Simulation summary

Within DFT (r2SCAN), C15 ZrV2 ((001) biaxial strain, ε = -2.4%) is found to have a DOS within ~0.2 eV of E_F of 1.935 states/eV per atom, a strain energy E_s of 0.513 meV/atom and a direction-averaged in-plane stress σ_ip (positive for tension) of -1.071 GPa.
ZrN in P-6m2, no. 187 was studied in LAK, where its DOS within ~0.2 eV of E_F equals 0.765 states/eV per atom, its avg. Fermi velocity v_F equals 3.038 10⁵ m/s and its energy difference ΔE vs. the rock salt (B1) structure equals 386.5 meV/atom.
Hf2Ti3CN4 in R-3m was studied in SevenNet-l3i5 (machine-learned potential), where its mean atomic volume equals 10.6 A^3/atom.
GeSi7 in R3m, no. 160 (under uniaxial strain of +3% in the [0001] direction) was studied in DFT-PBE, where its direction-averaged hole mass m_h (harmonic mean) equals 0.200 m₀.
Ba2ZrTiO6 in Fm-3m, no. 225 ((110) biaxial strain, ε = -1.6%) was studied in DFT-PBEsol, where its min. optical phonon freq. at Γ (imag. as negative) equals 87.64 cm⁻¹, its one-third of the trace of the high-frequency dielectric tensor equals 5.677 and its directionally averaged long-wavelength refractive index equals 2.383.
Within PET-OMat-S (machine-learned potential), FeMnNi in I4mm (remark: not the ground state) is found to have a shear modulus (VRH average) of 66.77 GPa, a Hill Young's modulus E_H of 164.0 GPa, an elastic modulus C11 of 239.4 GPa, an elastic modulus C12 of -4.98 GPa, an elastic modulus C13 of 65.15 GPa and an elastic modulus C33 of 176.2 GPa. As measured, FeMnNi (alloy, Fm-3m) has a shear modulus of 76.1 GPa (293 K).
Within DFT-PBEsol, FeRhPdNi in Pmmm is found to have a min. optical phonon freq. at Γ (imag. as negative) of 143.9 cm⁻¹.
Within rev-vdW-DF2, LuSBr in Pmmn, no. 59 is found to have a theoretical density of 5.775 g/cm3, a mean NN distance of 2.683 Å, a cell length a of 3.923 Å, a b-axis length of 5.257 Å, a cell length c of 8.000 Å and an average nearest-neighbor distance at the 6-coordinate Lu site of 2.691 Å. Experiment gives it a density of 5.67 g/cm³ (FeOCl type, X-ray density).
Within DFT-PBEsol, KSr2AsBr2 in P-6m2, no. 187 (remark: without LO-TO splitting) is found to have a highest Γ-point phonon frequency of 187 cm⁻¹.
Within DFT-PBEsol, a free-standing 2D crystal of MoS2 (in the MoSe2 lattice) is found to have an electron affinity χ of 4.79 eV.
Within DFT (LDA), NbTiMoN3 in Amm2, no. 38 ((001) biaxial strain, ε = -0.8%) is found to have a mean atomic volume of 9.7 A^3/atom.
A free-standing 2D crystal of TaTeSe (uniaxial strain ε_yy = +2.4%, y in-plane and ⊥ shortest lattice vector) was studied in DFT-PBEsol, where its E_vac − E_F equals 5.02 eV.
Within DFT-PBE, ScHfCu2 in P4/mmm is found to have a calculated band gap of 0.00 eV.
Within LAK, NbZr3N4 in Cmmm, no. 65 (strained +2.25% in shear between [001] and [100]) is found to have a DOS within ~0.2 eV of E_F of 0.392 states/eV per atom, a strain energy E_s of 4.197 meV/atom and a shearing stress (τ) of 4.916 GPa.
Within DFT (r2SCAN), ThGa2 in I41/amd, no. 141 ((001) biaxial strain, ε = +1.6%) is found to have a mean atomic volume of 22.7 A^3/atom. When unstrained ThGa2 (I41/amd) is measured, the volume is 21.95 Å³/atom (diffraction).
Within SCAN, HfO2 in Pca21 (remark: doubtful: it includes the strain energy of another functional's geometry) is found to have a ΔE_f of -3.90 eV/atom. Measurements on HfO2 (phase not stated) find a formation enthalpy of -1113.5 kJ/mol (298 K).
Within PET-MAD-S 1.6 (machine-learned potential), Ge2In2Te5 in P-3m1, no. 164 (remark: doubtful: it includes the strain energy of another functional's geometry) is found to have a ΔE_f of -0.23 eV/atom.
CoCuAl4O8 in F-43m, no. 216 was studied in MACE-MPA-0 (machine-learned potential), where its shear modulus (VRH average) equals 77.04 GPa, its Hill Young's modulus E_H equals 201.5 GPa, its elastic modulus C11 equals 238.4 GPa, its elastic modulus C12 equals 143.3 GPa, its elastic modulus C44 equals 106.5 GPa and its Poisson's ratio from the Hill-averaged bulk and shear moduli equals 0.308.
Al8P7As in R3m, no. 160 was studied in DFT (LDA), where its average electron effective mass equals 0.31 m₀.
Mn2PdCdSb2 in Pm was studied in vdW-DF2 (remark: doubtful: the cells may differ in a second way, such as a distortion that only some of them made, so their differences needn't come from the stated change), where its magnetization M equals 0.02 Bohr magnetons per atom.
BaPdO2 in P4/mmm, no. 123 was studied in DFT-PBE, where its calculated band gap equals 0.00 eV.
Within DFT-PBE, AgIn in R-3m, no. 166 is found to have a DOS within ~0.2 eV of E_F of 0.388 states/eV per atom.
A free-standing 2D crystal of Bi2Te3 was studied in WC, where its calculated band gap equals 0.98 eV.
Within hybrid DFT (HSE06), MgNiTi2O6 in R3, no. 146 (P = 7.5 GPa) is found to have a calculated band gap of 4.20 eV.
Within GW (G0W0 from PBEsol), SrZrO2Se in P4/mmm, no. 123 is found to have a calculated band gap of 2.89 eV.
RuNiAl4 in R-3m was studied in PET-OMat-S (machine-learned potential), where its mean atomic volume equals 16.1 A^3/atom.
Within DFT (r2SCAN), TiV3O8 in P2/m (+1% biaxial strain in the (001) plane) is found to have a magnetization M of 0.25 Bohr magnetons per atom.
NaGa4 in I4/mmm, no. 139 was studied in DFT-PBEsol (remark: doubtful), where its cell length c equals 11.25 Å and its first-shell Na bond distance (max.) equals 3.510 Å. Experimentally, NaGa4 (I4/mmm) has a = 4.23, c = 11.272 Å (diffraction).
Within DFT-PBEsol, Na3LiZn2S4 in Imm2, no. 44 (under uniaxial strain of +2.4% in the [100] direction) is found to have a strain energy E_s of 2.631 meV/atom and a uniaxial normal stress (compression negative) of 1.844 GPa.
Within DFT-PBE, LaScAl2O6 in P-3m1, no. 164 (in the LaYAl2O6 lattice) is found to have a mean NN distance of 1.971 Å and an average nearest-neighbor distance at the 6-coordinate Sc site of 2.258 Å.
Cs2PtC2 in P-3m1, no. 164 (under uniaxial strain of +3% in the [0001] direction) was studied in DFT-PBEsol, where its avg. transverse strain ε_T equals -0.542 %.
Within rigid-ion Morse (force field), Mg2SnSiO6 in R3 is found to have a mean atomic volume of 10.3 A^3/atom.